## Ga$_{2}$AlN$_{2}$As [P3m1], using the Ga$_{2}$AlN$_{2}$P cell parameters
HSE06 results
electronic DOS in a window of about ±0.2 eV centered on the Fermi energy: 0.090 states/eV per atom

## C$_{6}$H$_{4}$ClAs$_{3}$ [P-1]
rVV10 results
remark: doubtful
hole eff. mass (directional harmonic avg.): 0.658 m₀

## DyTi$_{2}$InGa$_{3}$ [Fmm2], sheared by +5.4% between the [001] and [010] axes
PBEsol results
remark: doubtful: the cells may be in different spin or electronic states, so their differences needn't come from the stated change
strain energy: 4.681 meV per atom

## RbAg2TlSe2 [P-3m1]
r²SCAN results
calculated E$_{g}$: 0.42 eV

## C6H12N2PdS4 [P-1], -2% biaxial strain in the (100) plane
PBEsol+DMFT results
largest paramagnetic-state d-shell local moment at long times: 0.000 Bohr magnetons
largest unscreened (instantaneous) d-shell local moment: 0.800 Bohr magnetons

## AgAlS$_{2}$ [R3m]
r²SCAN results
E$_{form}$: -0.83 eV atom⁻¹

## La2O2Te [I4/mmm]
PBEsol results
volume: 21.6 Å^3/atom
measured: volume 22.13 Å³/atom (diffraction)

## BaIn$_{2}$O$_{4}$ [R-3m]
vdW-DF2 results
Voigt–Reuss–Hill shear modulus: 25.85 GPa
VRH-averaged elastic modulus E: 69.75 GPa
elastic stiffness c11: 90.76 GPa
elastic stiffness c12: 56.30 GPa
elastic stiffness c13: 69.03 GPa

## MgHfN$_{2}$ [I4$_{1}$/amd]
PET-MAD-S 1.6 (machine-learned potential) results
volume: 11.1 Å^3/atom

## Mn$_{6}$CAs$_{2}$ [P-31m], at 10 GPa
PBEsol results
unit-cell parameter a: 4.517 Å
cell length c: 5.724 Å
crystallographic density D$_{x}$: 8.070 g/cm³
mean nearest-neighbour (NN) spacing: 1.992 Å

## Lu$_{6}$TeO$_{12}$ [R-3]
MACE-MPA-0 (machine-learned potential) results
volume: 12.9 Å^3/atom

## La$_{3}$Cu$_{2}$Zn$_{4}$ [C2/m]
SOGGA11 results
remark: doubtful: it includes the strain energy of another functional's geometry
E$_{form}$: -0.29 eV atom⁻¹